[HSE06] AuIn4Sb5 (space group I-4): mean atomic volume = 33.7 Å^3/atom
[vdW-DF2] Al2GaInSb4 (space group I-4): mean atomic volume = 34.2 Å^3/atom
[HSE06] AgCsF5 (space group C2/m) (remark: doubtful: it includes the strain energy of another functional's geometry): formation energy from the elements = -1.44 eV per atom
[DSH+SOC] ZnHgCd2S4 (space group R3m): theoretical bandgap = 1.95 eV
[r²SCAN+D3(BJ)] Rb2CdGeSe4 (space group I-42m): lowest Γ-point phonon frequency excluding acoustic modes (imaginary reported as negative) = 55.41 cm⁻¹, ⟨ε∞⟩ = 4.973, orientationally averaged refractive index in the long-wavelength limit = 2.230, birefringence Δn (ne − no) = 0.302
[Stillinger-Weber (force field)] CdZn3SSeTe2 (space group Cm): mean atomic volume = 26.1 Å^3/atom
[WC] Sn2Pd (space group Fm-3m): electronic DOS in a window of about ±0.2 eV centered on the Fermi energy = 0.400 states/eV per atom, average Fermi velocity = 9.506 10⁵ m/s
[MACE-MPA-0 (machine-learned potential)] Zn3CuTe4 (space group P-43m): lowest Γ-point phonon frequency excluding acoustic modes (imaginary reported as negative) = 50.11 cm⁻¹
[GFN1-xTB (tight binding)] Pb4SSe2Te (space group R3m), at 1.5 gigapascals: mean atomic volume = 25.8 Å^3/atom
[r²SCAN] SrB2Se4 (space group Cccm): mean atomic volume = 22.8 Å^3/atom
[r²SCAN+SOC] GaAgZr4 (space group I422): mean atomic volume = 20.8 Å^3/atom
[MACE-MPA-0 (machine-learned potential)] CuAgO2 (space group C2/m) (remark: doubtful: it relaxed to a cell whose proportions differ from the given one's by over 8%): mean atomic volume = 13.3 Å^3/atom; vs observed: CuAgO2 (R-3m): volume 12.39 Å³/atom (diffraction)
[LDA] SiSSe (space group C2/m), at 3 gigapascals (remark: doubtful: it relaxed to a cell whose proportions differ from the given one's by over 8%): mean atomic volume = 21.6 Å^3/atom
[HSE06] Zn3Hg2Se4Te (space group R3m), at 8 gigapascals: theoretical bandgap = 0.81 eV
[OFR2] MgLaAgSi2 (space group F222): electronic DOS in a window of about ±0.4 eV centered on the Fermi energy = 0.384 states/eV per atom
[vdW-DF-cx] GaBNP (space group P3m1), at 6 gigapascals: mean atomic volume = 11.4 Å^3/atom
[PBEsol+DMFT] AlGaNbTi (space group Pmmm), (100) plane strained biaxially by -2%: largest lasting magnetic moment of any d shell in the paramagnetic regime = 0.129 Bohr magnetons, maximum short-time (τ = 0) d-shell moment = 1.711 Bohr magnetons, quasiparticle mass enhancement = 1.147
[r²SCAN+SOC] Cd5S4Te (space group I-4m2) (remark: doubtful: it includes the strain energy of another functional's geometry): formation energy from the elements = -0.75 eV per atom
[PET-OMAD-S (machine-learned potential)] SnHfSe (space group P4/nmm): formation energy from the elements = -0.76 eV per atom
[HSE06+D3(BJ)] Ga2Tl2SSe3 (space group R3m): theoretical Eg^dir = 0.727 eV, directionally averaged hole effective mass (harmonic mean) = 0.356 m0
[DSH] MgO, shear strain of +1.5% between the [001] and [110] directions: theoretical bandgap = 8.41 eV; vs observed: unstrained MgO (Fm-3m): band gap 7.8 eV (direct)
[r²SCAN-L] Al3CuTiPt (space group Pmm2) (remark: doubtful: it includes the strain energy of another functional's geometry): formation energy from the elements = -0.48 eV per atom
[HSE06] NbYN2 (space group P63/mmc): formation energy from the elements = -1.57 eV per atom
[PBEsol] In2O3 (space group C2/m): theoretical bandgap = 0.57 eV; vs observed: In2O3 (cubic bixbyite, Ia-3): band gap 2.7 eV (single crystal, photoemission)
[PBEsol] TlCsO2 (space group R3m): B0 = 77 GPa
[HSE12] AgZnTa (space group P4/nmm): theoretical bandgap = 0.00 eV
[HSE06] Sr2NaSbO (space group P4/mmm): theoretical Eg^dir = 1.031 eV, directionally averaged hole effective mass (harmonic mean) = 0.181 m0
[WC] K3SH (space group Pm-3m): directionally averaged hole effective mass (harmonic mean) = 1.220 m0
[PBEsol] NbKTe2 (space group P63/mmc): effective mass of electrons = 0.69 m0
[HSE06] Ga4InAlP2As4 (space group C222): theoretical bandgap = 1.71 eV
[HSE12s] ZnIn4As4S (space group R3m), on the lattice of ZnIn4P4S: theoretical Eg^dir = 0.880 eV
[optB86b-vdW] PbSnGe2Te6 (space group P312) (remark: doubtful: the cell and its end members may not have kept one structure): ΔE_mix vs. P-31m SnGeTe3 and P-31m PbGeTe3 = -3.982 meV atom⁻¹